With r²SCANh, we obtain for Ag2HgSnSe2Te2 (C2) a calculated E_gap of 0.41 eV.

Calculations on rhombohedral ordered Hf0.75Ti0.25O2 (R-3m, No. 166) with DFT (PBEsol) yield a calculated minimum direct band gap of 2.022 eV.

With DFT (PBEsol), we obtain for tetragonal spinel ZnV2O4 (at 6 GPa) an a of 5.796 Å, a c-axis length of 8.305 Å, a D_calc of 5.506 g/cc, an average nearest-neighbor distance of 1.931 Å, a shortest O–neighbor distance in the first coordination shell of 1.911 Å and a maximum distance from O to its first-shell neighbors of 2.002 Å. When ZnV2O4 (Fd-3m) at ambient pressure is measured, the density is 5100 kg/m³. When ZnV2O4 (I41/amd) at ambient pressure is measured, a = 5.953, c = 8.374 Å (1.8 K, neutron powder diffraction).

With SevenNet-l3i5 (machine-learned potential), we obtain for tetragonal CuGeP2 (I-42d, No. 122) a shear modulus (VRH average) of 24.85 GPa, a Young's modulus (Voigt–Reuss–Hill average) of 68.37 GPa, a second-order elastic constant C11 of 109.0 GPa, a second-order elastic constant C12 of 86.23 GPa, a second-order elastic constant C13 of 79.55 GPa and a second-order elastic constant C33 of 114.9 GPa.

With revTPSS, we obtain for rhombohedral Mg3IrO6 (R-3, No. 148) a mean atomic volume of 10.9 Å^3/atom.

Calculations on orthorhombic MnFe5Pd2 (Pmmm, No. 47) (-1% biaxial strain in the (001) plane) with r2SCAN meta-GGA yield an a of 4.093 Å, a b-axis lattice constant of 4.148 Å, a c-axis length of 6.213 Å, a D_calc of 8.611 g/cc, an average nearest-neighbor distance of 2.546 Å and a shortest Fe–neighbor distance in the first coordination shell of 2.512 Å.

With DFT (PBEsol), we obtain for trigonal V2Ta4C3N3 (P3m1, No. 156) a formation energy per atom of -0.76 eV per atom.

With DFT-LDA, we obtain for gamma-tellurium(IV) oxide (+2.25% shear strain between [010] and [100]) a CBM effective mass of 0.71 m_e.

With DFT (PBEsol), we obtain for tetragonal Ag5F4I (I4/m, No. 87) (+2.25% biaxial strain in the (001) plane) (remark: doubtful: the gap is so narrow that the bands may be crossed or inverted) a calculated E_gap of 0.13 eV.

With TASK, we obtain for tetragonal ordered In0.5Ga0.5Se (P4_2/m, No. 84) a calculated E_gap of 2.39 eV.

Calculations on CrRhPtPd (P4mm) with PET-OMat-S (machine-learned potential) yield a formation energy per atom of -0.15 eV per atom.

Calculations on rhombohedral Ga2B2P3Sb (R3m, No. 160) with DFT (PBEsol) (remark: doubtful) yield a CBM effective mass of 0.36 m_e.

Calculations on Mg3S2Te (P-3m1) with HSE06 hybrid DFT yield an a of 3.847 Å, a c-axis length of 18.88 Å, a D_calc of 3.633 g/cc, an average nearest-neighbor distance of 2.706 Å, a shortest Mg–neighbor distance in the first coordination shell of 2.655 Å and a maximum distance from Mg to its first-shell neighbors of 2.864 Å.

Calculations on rhombohedral BaLi4P2 (R-3m, No. 166) with HSE06 hybrid DFT yield a calculated minimum direct band gap of 2.027 eV and a hole effective mass (harmonic mean over directions) of 0.486 m_e.

Calculations on Sn3GeSe4 (R3m) (-0.5% uniaxial strain along [0001]) with DFT (PBEsol) yield an E_strain of 0.071 meV per atom and a uniaxial normal stress (compression negative) of -0.154 GPa.

With PET-OMat-S (machine-learned potential), we obtain for CrAs2 (Cmc21) a lowest zone-centre optic mode frequency (negative when imaginary) of 120.7 cm-1.